Calculated properties

- Cs2Ag2CrS4 (Fddd): r2SCAN+rVV10 D_calc 4.34 g/cm³, decomposition energy ΔEd (compound minus competing phases) 49 meV/atom, cohesive energy of the solid 3.50 eV atom⁻¹
- PbTc2O6 (P4/mmm): r²SCAN largest site-resolved magnetic moment 0.58 μB, net magnetization 0.00 T, magnitude of the spin polarization at the Fermi level 0.0 %, energy of the lowest non-ferromagnetic order relative to the ferromagnetic state -26 meV per magnetic atom
- CsLuO4RbY (Pmm2): r²SCAN formation energy per atom -2.91 eV atom⁻¹
- LuPtSn (F-43m): PBEsol calculated band gap Eg 0.00 eV
- Ba2CrO6Os (Fm-3m): r2SCAN+U formation energy per atom -2.43 eV atom⁻¹
- Br2H2O2 (P21/c): r2SCAN+rVV10 D_calc 3.34 g/cm³, decomposition energy ΔEd (compound minus competing phases) 230 meV/atom, cohesive energy of the solid 2.54 eV atom⁻¹
- CsNaO2 (Pmmn): r²SCAN D_calc 4.32 g/cm³, cohesive energy of the solid 2.98 eV atom⁻¹
- Al7Fe4Mn3Pt6 (P4mm): r²SCAN volume per atom 13.8 Å^3/atom
- Cu2NaO4Rb (P21/m): Slack's formula on r2SCAN+rVV10's elastic constants lattice thermal conductivity at 300 K from the Slack model 0.6 W m⁻¹ K⁻¹
- DyPb2Rh (Fm-3m): the learned potential PET-OMat, at its own relaxed structure and not DFT's volume after relaxation with a machine learning potential 23.03 Å^3/atom, MLFF-predicted E_form after MLFF relaxation -0.183 eV atom⁻¹, MLIP energy above competing phases (MLIP-relaxed structures) 303 meV/atom
- Sb2Te3 (Cmcm): r2SCAN+D4 calculated band gap Eg 0.00 eV [measured: Sb2Te3 (R-3m): band gap 0.28 eV]
- H5LiPdSr2 (P4/mmm): HSE06 calculated band gap Eg 1.37 eV